First-principles data

| compound | space group | system | functional | remark | V/N [Å³ per atom] | lab value |
|---|---|---|---|---|---|---|
| AsIn2N | P4/mmm | P = 4 GPa | HSE06 hybrid DFT | - | 17.3 | - |
| InIrMgTi | F-43m | - | N12 | - | 16.2 | - |
| GaPd | Pm-3m | - | AM05 | - | 14.3 | GaPd (P213): volume = 14.68 Å³/atom (295 K, diffraction) |
| HLaSeTe | Pm | - | r2SCAN+D3(BJ) | - | 27.1 | - |
| InS2Sc2Te2 | C2/m | - | HSE06 hybrid DFT | doubtful: it relaxed to a cell whose proportions differ from the given one's by over 8% | 28.2 | - |
| Br4Cl2NaRbTe | C2 | - | r2SCAN meta-GGA | - | 37.0 | - |
| Al2AsSb | P-4m2 | -1% axial strain in the [110] direction | GAM | - | 27.2 | - |
| K2Li4PSb | Pmm2 | - | r2SCAN meta-GGA | - | 24.7 | - |
| S3Y2 | C2/m | - | DFT (PBEsol) | - | 25.0 | S3Y2 (P21/m): volume = 23.57 Å³/atom (293 K, diffraction) |
| C3Ta2Ti2 | R3m | - | r2SCAN+rVV10 | - | 11.9 | - |
| HgMg2Te5Zn2 | R3m | P = 1 GPa | DFT (PBEsol) | - | 30.6 | - |
| CsCdBiBr6 | P312 | - | DFT-LDA | - | 37.7 | - |
| Al3NP2 | P3m1 | -2% biaxial strain in the (0001) plane | DFT (PBEsol) | - | 16.3 | - |
| B2Co3Mn | Fmm2 | - | SevenNet-0 (machine-learned potential) | - | 8.8 | - |
| Hg5S2Se2Te | I-4m2 | - | Stillinger-Weber (force field) | - | 27.9 | - |
| Ba2GaNbO6 | Fm-3m | +3% isotropic strain within the (111) plane | r2SCAN+D3(BJ)-ATM | - | 13.6 | - |
| orthorhombic CdP2 | - | - | BEEF-vdW | - | 24.3 | volume = 23.07 Å³/atom (diffraction) |
| Ag2Pt5Cu | I4/mmm | - | r2SCAN+SOC | - | 15.3 | - |
| FNS | P-421c | P = 2 GPa | HSE06+D3(BJ) | - | 13.3 | - |
| C2N3Ru2W3 | P-6m2 | - | DFT (PBEsol) | - | 10.0 | - |
| C2GeTa2Zr5 | I4/mmm | - | HISS | - | 17.8 | - |
| SnGeSi6 | Pmm2 | - | r2SCAN meta-GGA | - | 22.0 | - |
| Cu2MgSnTe4 | I-42m | - | PBE0 | - | 30.2 | - |
| Cd2InKSe4 | I-42m | - | DFT (PBEsol) | - | 30.7 | - |